Calculated properties

| formula | space group | case | measured | method | V/N [Å^3/atom] |
|---|---|---|---|---|---|
| orthorhombic SeO2 | Pmc2_1, orthorhombic | +0.75% biaxial strain in the (100) plane | unstrained SeO2 (P42/mbc): volume 14.75 Å³/atom (286 K, diffraction) | HSE06+D3 | 15.1 |
| tetragonal TiSnPt10P2 | I4/mmm, tetragonal | - | - | PET-MAD-S 1.6 (machine-learned potential) | 15.5 |
| orthorhombic Y6Au4AlGa | Cmmm, orthorhombic | - | - | r²SCAN | 23.1 |
| trigonal ScAl6GaN8 | P3m1, trigonal | - | - | LDA | 10.8 |
| hexagonal LaNi | P6_3/mmc, hexagonal | - | - | LDA | 21.3 |
| orthorhombic Ba3SrNi4O8 | Imm2, orthorhombic | -0.5% uniaxial strain along [001] | - | PET-OMat-S (machine-learned potential) | 15.9 |
| orthorhombic AlSeCl | Pmmn, orthorhombic | at 1.5 GPa | - | HSE06+D3 | 20.8 |
| tetragonal MnIr2Al3 | P4/mmm, tetragonal | -2.4% biaxial strain in the (110) plane | - | PBEsol | 12.6 |